Sr2Ga2F10·H2O (Cmce): theory against experiment

Volume. Calculations give 11.99 Å³/atom with r²SCAN. Experiment gives 12.03 Å³/atom (295 K, diffraction).